Calculated properties

We ran r²SCAN on Sc4CS3 (Cmmm) and found that its phonon-limited resistivity at 300 K is 27 μΩ cm.
When L12 Cu3Al (Pm-3m) is calculated with r²SCAN, the phonon-limited resistivity at 300 K is 4 μΩ cm.
When Cu2SnTe3 (Imm2) is calculated with PET-OMAD-S (machine-learned potential), the lowest optical phonon at the zone centre (negative if imaginary) is 39.74 cm⁻¹.
When AgGaPdPt (I4/mmm) (-2% biaxial strain in the (001) plane) is calculated with GGA-PBEsol, the density of states within about 0.2 eV of the Fermi level is 0.238 states/eV per atom, the energy relative to the unstrained cell is 6.315 meV/atom and the mean in-plane stress, positive in tension is -3.393 GPa.
When HfPt2SSe5 (P3m1) is calculated with rVV10, the density of states within about 0.2 eV of the Fermi level is 0.077 states/eV per atom, the shear modulus (Hill average) is 27.34 GPa, the Young's modulus (Hill average) is 67.97 GPa, the elastic constant C11 is 139.0 GPa, the elastic constant C12 is 39.14 GPa and the elastic constant C13 is 22.81 GPa.
Experiment gives HfPd (Cmcm) a formation enthalpy of -134.8 kJ/mol (high-temperature mixing calorimetry at 1400 K). We ran r2SCAN+SOC on HfPd (Cmcm) and found that its energy of formation is -0.7 eV/atom.
When Al4Au4LaSc2Y (C2/m) is calculated with r²SCAN, the density of states within about 0.4 eV of the Fermi level is 0.468 states/eV per atom.
We ran HSE on Ge2IrRu (Pmc21) and found that its density of states within about 0.2 eV of the Fermi level is 0.176 states/eV per atom.
When NiSc2Si2Zn (Pmm2) is calculated with GGA-PBEsol (remark: doubtful: it relaxed to a cell whose proportions differ from the given one's by over 8%), the longitudinal speed of sound in a polycrystal is 6.664 km/s, the transverse speed of sound in a polycrystal is 3.963 km/s and the elastic Debye temperature is 525.8 K.
We ran vdW-DF3-opt1 on WPdPt (Cmcm) (+3.6% biaxial strain in the (100) plane) and found that its computed band gap is 0.0 eV.
When MgBeSi2As4 (I-4) is calculated with r²SCAN, the density is 3.817 g/cm³, the mean distance to the nearest neighbour is 2.356 Å, the lattice constant a is 5.578 Å, the lattice constant c is 10.88 Å, the mean distance from Mg to its 4 nearest neighbours is 2.543 Å and the mean distance from Be to its 4 nearest neighbours is 2.312 Å.
We ran GGA-PBEsol on BiLaNa2S4 (P2/m) (+1.5% uniaxial strain along [100]) and found that its computed band gap is 1.9 eV.
We ran r2SCAN+SOC on Ge2Si3C2 (R3m) and found that its energy of formation is 0.4 eV/atom.
When O3SSi2 (C2) is calculated with HSE06+BSE, the binding energy of the lowest direct exciton is 1.212 eV, the energy of the lowest bright exciton is 5.178 eV and the refractive index at 589 nm with excitons is 1.794.
We ran HSE on ordered Cd0.2Hg0.8Se0.6Te0.4 (Imm2) (+1.6% biaxial strain in the (001) plane, other dimensions held) and found that its energy relative to the unstrained cell is 4.774 meV/atom and its mean in-plane stress, positive in tension is 1.448 GPa.
We ran r2SCAN+SOC on FeNiSi2 (P4/mmm) and found that its net moment is 0.4 μB/atom.
When ordered LiGeAs0.5P0.5 (Pm) is calculated with r²SCAN, the volume is 20 Å³/atom.
We ran GGA-PBEsol on Ni3P4Sr2 (P-4m2) and found that its volume is 16 Å³/atom.
When AsAuK2 (Cmcm) is calculated with PET-OMAD-S+D3(BJ) (machine-learned potential), the volume is 26 Å³/atom.
We ran GGA-PBEsol on ordered ZnSe0.5Te0.5 (Pmc21) and found that its density is 5.591 g/cm³, its mean distance to the nearest neighbour is 2.491 Å, its lattice constant a is 4.137 Å, its lattice constant b is 7.138 Å, its lattice constant c is 6.787 Å and its mean distance from the Zn site to its 4 nearest neighbours is 2.536 Å.
We ran HSE on CN4Rb4Si (C2/m) and found that its computed smallest direct gap is 2.246 eV.
We ran GGA-PBEsol on BaIr2As2 (I4/mmm) and found that its lowest optical phonon at the zone centre (negative if imaginary) is 78.97 cm⁻¹.
When CaMg2P2 (P-3m1) is calculated with WC, the hole mass (harmonic mean over directions) is 0.344 m_e.
When CsCl-type RhIn (Pm-3m) is calculated with r²SCAN, the density of states within about 0.2 eV of the Fermi level is 0.590 states/eV per atom and the mean Fermi velocity is 4.154 10⁵ m/s.